Simulation summary

Q: What does r2SCAN give for InGaBi2 (space group C2/m) (+2.4% equibiaxial strain in (001))?
A: The longest In bond length in the first coordination shell is 3.846 Å and the out-of-plane strain normal to (001) is -2.066 %.

Q: What does vdW-DF3-opt2 give for SiCl4 (space group I-43m)?
A: The volume per atom is 31.7 Å^3/atom.

Task: estimate the HSE06 result for Na2ScCrSe4 (space group P2/m) (uud spin arrangement).
Answer: calculated E_gap 1.59 eV

Q: What does PBEsol give for CSi4 (space group Imm2) (+4.5% (001) biaxial strain, out-of-plane dimension fixed) (remark: doubtful: the k-mesh, or the interpolation on it, may be too coarse)?
A: The mean density of states in a window of roughly ±0.2 eV centred on E_F is 0.047 states/eV per atom.

Task: estimate the HSE06+D3 result for C4H4Cl2 (space group P-1) (at a pressure of 4.5 GPa).
Answer: calculated minimum direct band gap 3.063 eV and harmonic mean of the directional hole effective masses 1.736 m_0

Q: What does GFN1-xTB (tight binding) give for SnSi4 (space group I-4m2) (+1% equibiaxial strain in (001))?
A: The volume per atom is 23.9 Å^3/atom.

Task: estimate the rVV10 result for C2H6Cl5TaTe (space group Cmc2_1).
Answer: harmonic mean of the directional hole effective masses 1.540 m_0

Q: What does G0W0+BSE give for AsN2F5 (space group Immm)?
A: The binding energy of the lowest zero-momentum exciton is 4.118 eV, the lowest optically allowed excitonic transition energy is 7.583 eV and the n_BSE(589 nm) is 1.342.

Q: What does HSEsol+SOC give for Y3Sc2SiTe5 (space group C2/m) (+1.6% (010) biaxial strain, out-of-plane dimension fixed)?
A: The calculated E_gap is 0.00 eV.

Task: estimate the LDA result for AsSeCl (space group P2_1/m).
Answer: ΔE_f -0.46 eV per atom

Task: estimate the r2SCAN result for Cs4Au2AsP (space group Amm2) (uniaxial [100] strain of -0.8%).
Answer: calculated minimum direct band gap 1.148 eV

Q: What does PBEsol give for VW3O8 (space group Immm) (-3.6% uniaxial strain along [001])?
A: The mean density of states in a window of roughly ±0.4 eV centred on E_F is 0.412 states/eV per atom, the spin polarisation near the Fermi level is 4.14 %, the maximum site-projected spin moment is 0.960 μ_B, the strain energy per atom is 25.96 meV/atom and the uniaxial stress (tension positive) is -20.91 GPa.

Q: What does r2SCAN-L give for FeCo4Pt (space group P6/mmm)?
A: The mean density of states in a window of roughly ±0.2 eV centred on E_F is 0.814 states/eV per atom, the spin polarisation near the Fermi level is -68.05 % and the maximum site-projected spin moment is 2.787 μ_B.

Q: What does r2SCAN give for AlGaNAs (space group Pmm2) (Pmm2 ordering, 22% unlike pairs)?
A: The ΔE_f is -0.48 eV per atom.

In the lab, C5H8F4N2O (C2/c) at ambient pressure shows a volume of 9.04 Å³/atom (93 K, diffraction).
Task: estimate the rVV10 result for C5H8F4N2O (space group C2/c) (at a pressure of 1 GPa).
Answer: volume per atom 8.2 Å^3/atom

Q: What does r2SCAN give for Rb3K2AuSb2 (space group R-3m)?
A: The calculated E_gap is 1.34 eV.

Task: estimate the r2SCAN+rVV10 result for NbSn2Te6 (space group C2/m).
Answer: mean density of states in a window of roughly ±0.2 eV centred on E_F 0.636 states/eV per atom

Q: What does r2SCAN give for Nb3Cu (space group Cmmm) (keeping the V3Cu lattice)?
A: The avg. NN distance r_NN is 2.485 Å and the average distance from the Nb site to its 14 nearest neighbors is 2.749 Å.

Task: estimate the r2SCAN result for TiV3In2B2 (space group P3m1) (keeping the TiV3In2C2 lattice).
Answer: mean density of states in a window of roughly ±0.2 eV centred on E_F 0.476 states/eV per atom

Task: estimate the PBEsol result for LaYSi2O7 (space group C2) (C2 ordering, 100% unlike pairs).
Answer: calculated E_gap 4.76 eV

Q: What does r2SCAN give for Sc2NiGa2 (space group Amm2)?
A: The ΔE_f is -0.64 eV per atom.

Q: What does r2SCAN+rVV10 give for Lu2S3 (space group R-3m) (+2% equibiaxial strain in (0001))?
A: The m_e* is 0.64 m_0.

Q: What does r2SCAN+D3(BJ) give for Pb4H6Cl10Si4 (space group P-1) (uniaxial [100] strain of -2.4%) (remark: doubtful)?
A: The harmonic mean of the directional hole effective masses is 5.195 m_0.

Q: What does r2SCAN give for Cd2PbSiAs4 (space group I-42m)?
A: The ρ_calc is 5.856 g/cc, the avg. NN distance r_NN is 2.488 Å, the a is 5.950 Å, the unit cell dimension c is 12.17 Å and the average distance from the Pb site to its 4 nearest neighbors is 2.779 Å.

Experimentally, unstrained SrO (Fm-3m) has an electron mass of 0.77 m_e (polaron, Hall mobility).
Task: estimate the PBEsol result for SrO (space group P6_3/mmc) (-1% equibiaxial strain in (11-20)) (remark: doubtful).
Answer: m_e* 0.69 m_0

Task: estimate the PBEsol result for Co2MnPd (space group P4/nmm).
Answer: ΔE_f 0.08 eV per atom

Q: What does evGW@r2SCAN give for Hg2BiSbO6 (space group R-3)?
A: The calculated minimum direct band gap is 3.312 eV and the median photon energy hν for optical transitions is 7.449 eV.

Q: What does HSEsol give for TiZr3S4Se4 (space group P3m1) (+1% axial strain along [1-100] at fixed cross-section)?
A: The calculated minimum direct band gap is 0.991 eV.

Task: estimate the PBEsol result for HfAg (space group P4/nmm) (+0.75% shear strain between [100] and [001]).
Answer: mean density of states in a window of roughly ±0.2 eV centred on E_F 0.525 states/eV per atom, mean Fermi speed 5.008 10⁵ m/s, strain energy per atom 0.283 meV/atom and τ 0.642 GPa

Q: What does HSE12s give for NbMoAs4 (space group P2/m)?
A: The mean density of states in a window of roughly ±0.4 eV centred on E_F is 0.250 states/eV per atom.

As measured, ZrTe (Pnma) at ambient pressure has a volume of 24.20 Å³/atom (293 K, diffraction).
Task: estimate the LDA result for MnP-type ZrTe (space group Pnma) (at a pressure of 2 GPa).
Answer: volume per atom 23.1 Å^3/atom

Task: estimate the TM result for Ta2MoS4Se2 (space group P-6m2) (-3% equibiaxial strain in (0001)).
Answer: calculated E_gap 0.00 eV